Computed values

We ran r2SCAN on monoclinic LaAg3Ga2 (space group C2/m) and found that its permittivity at 633 nm (ε1) is -6.7 and its permittivity at 633 nm (ε2) is 14. When tetragonal Ca2Pd4BiSb3 (space group P-4m2) is calculated with r2SCAN, the states at the Fermi level per eV per atom of its element (Ca 3d) is 0.25, the states at the Fermi level per eV per atom of its element (Pd 4d) is 0.25, the states at the Fermi level per eV per atom of its element (Bi 6s) is 0.032, the states at the Fermi level per eV per atom of its element (Bi 6p) is 0.31, the states at the Fermi level per eV per atom of its element (Sb 5s) is 0.045 and the states at the Fermi level per eV per atom of its element (Sb 5p) is 0.45. We ran r2SCAN on orthorhombic Zr2TiN3 (space group Immm) and found that its reflectance (450 nm) is 46 %, its reflectance (550 nm) is 73 %, its reflectance (633 nm) is 84 % and its reflectance (650 nm) is 86 %. We ran HSE06 on Fe13Ti7O30 (space group P1) and found that its sizes of the largest moments within atomic spheres (Fe) is 3.95 μB and its sizes of the largest moments within atomic spheres (O) is 0.15 μB. When trigonal CaV2O6 (space group P-31m) is calculated with r2SCAN, the bulk modulus is 122 GPa. In the lab, CaV2O6 (C2/m) shows a bulk modulus of 49.1 GPa (powder, high-pressure synchrotron X-ray diffraction). We ran r2SCAN on La2Sc2Si2C (space group I4/mmm) and found that its nearest neighbours (Sc–C) is 2.24 Å, its nearest neighbours (La–C) is 2.62 Å and its nearest neighbours (Sc–Si) is 2.98 Å. We ran r2SCAN+rVV10 on Pa2SeBr8 (space group C2/m) and found that its mean Bader basin volume (Pa) is 19.0 Å³, its mean Bader basin volume (Se) is 36.0 Å³ and its mean Bader basin volume (Br) is 37.7 Å³. When trigonal NaTlNpCl6 (space group P-31c) is calculated with r2SCAN+U, the computed least direct gap is 2.31 eV and the computed band gap with spin-orbit coupling is 2.14 eV. We ran r2SCAN on orthorhombic TbRuB2 (space group Pnma) and found that its interband ε2 (0.5 eV) is 40, its interband ε2 (0.75 eV) is 22, its interband ε2 (1 eV) is 18, its interband ε2 (1.25 eV) is 20, its interband ε2 (1.5 eV) is 23 and its interband ε2 (2 eV) is 24. When Lu2AlSi2 (space group Immm) is calculated with r2SCAN, the states at the Fermi level is 0.44 per eV per atom. We ran r2SCAN shifted to the HSE06 gap on orthorhombic NaAgMoO4 (space group Pnma) and found that its refractive index at 589 nm (along a) is 2.00, its refractive index at 589 nm (along b) is 2.10 and its refractive index at 589 nm (along c) is 2.03. When tetragonal La2Rh4Ge3P (space group P-4m2) is calculated with r2SCAN, the states at the Fermi level is 0.45 per eV per atom. When La4Mg3Rh2 (space group P2/m) is calculated with r2SCAN, the width of hyperbolic range is 0.00 eV and the mean interband ε2 from 800 to 2500 nm is 39. When V3Ir4Al8 (space group Pm-3m) is calculated with r2SCAN, the magnetic moment is 0.50 μB per atom. When orthorhombic OsI2F2 (space group Cmmm) is calculated with r2SCAN+rVV10, the mean Bader charge (Os) is 1.25 e, the mean Bader charge (I) is 0.02 e and the mean Bader charge (F) is -0.65 e. When bcc Cu is calculated with r2SCAN, the interband ε2 (3 eV) is 5.6 and the interband ε2 (5 eV) is 7.2. When tetragonal LiClO2 (space group P42/ncm) is calculated with r2SCAN+rVV10, the mean Bader basin volume (Li) is 3.1 Å³, the mean Bader basin volume (Cl) is 19.2 Å³ and the mean Bader basin volume (O) is 16.2 Å³. When Mn2Au8Zn (space group C2/m) is calculated with r2SCAN, the states at Fermi level with spin-orbit coupling is 0.27 per eV per atom. When monoclinic Li2AuNpO6 (space group C2/m) is calculated with r2SCAN, the electrons per atom (filled shells, O 2p) is 4.6 and the band centre from the valence band top (filled shells, O 2p) is -2.77 eV. We ran r2SCAN on cubic WMn4Ir (space group F-43m) and found that its shear modulus is 117 GPa, its Young's modulus is 291 GPa, its Poisson ratio is 0.25, its density is 13 g/cm³, its hydrostatic bulk modulus is 193 GPa and its universal anisotropy index is 0.00. When orthorhombic Sr3Ag3In8 (space group Immm) is calculated with r2SCAN, the plasma frequency is 3.80 eV, the rms Fermi velocity is 7.31 ×10⁵ m/s, the resistivity times mean free path is 25.5 ×10⁻¹⁶ Ω m², the lowest plasma frequency is 3.35 eV, the highest plasma frequency is 4.07 eV and the resistivity times mean free path along best axis is 21.5 ×10⁻¹⁶ Ω m². We ran r2SCAN on Zr5Pb3Ge (space group P63/mcm) and found that its interband ε2 (3 eV) is 17 and its interband ε2 (5 eV) is 13. We ran r2SCAN + SOC on rhombohedral Cs2CeMg3Cl12 (space group R-3m) and found that its valence spin splitting is 0.00 meV, its valence spin splitting coefficient α is 0.00 eV Å, its conduction spin splitting is 0.00 meV and its conduction spin splitting coefficient α is 0.00 eV Å. When orthorhombic BaCaEuSb2 (space group Cmc21) is calculated with HSE06, the computed band gap is 0.37 eV. When FeRh4Cu (space group P4/mmm) is calculated with r2SCAN, the electrons per atom (filled shells, Fe 3d) is 6.5, the band centre from the Fermi level (filled shells, Fe 3d) is -3.67 eV, the electrons per atom (filled shells, Rh 4d) is 8.3, the band centre from the Fermi level (filled shells, Rh 4d) is -2.92 eV, the electrons per atom (filled shells, Cu 3d) is 9.7 and the band centre from the Fermi level (filled shells, Cu 3d) is -2.79 eV. We ran r2SCAN on Na2CeTeO6 (space group R-3) and found that its nearest neighbours (Te–O) is 1.93 Å, its nearest neighbours (Ce–O) is 2.23 Å and its nearest neighbours (Na–O) is 2.38 Å. When hexagonal Y2Co12Si7 (space group P-6) is calculated with r2SCAN, the nearest neighbours (Co–Si) is 2.17 Å and the nearest neighbours (Y–Si) is 2.91 Å. We ran r2SCAN on tetragonal TiNi4Al5 (space group P4/mmm) and found that its computed band gap is 0.00 eV. When rhombohedral Na2PbVBr6 (space group R3) is calculated with r2SCAN+U+rVV10, the energy above hull is 53 meV/atom, the density is 4.46 g/cm³ and the formation energy with spin-orbit coupling is -1.316 eV/atom. When monoclinic Fr3P2 (space group C2/c) is calculated with r2SCAN+rVV10, the nearest neighbours (P–P) is 2.15 Å and the nearest neighbours (Fr–P) is 3.57 Å. We ran r2SCAN on C15 LaPt2 (space group Fd-3m) and found that its colour CIELAB (L*) is 79, its colour CIELAB (a*) is 5, its colour CIELAB (b*) is 2 and its colour CIELAB (C*) is 6. When tetragonal Sr2ScAu3Sn4 (space group P-4m2) is calculated with r2SCAN, the permittivity at 633 nm (ε1) is -0.66 and the permittivity at 633 nm (ε2) is 16.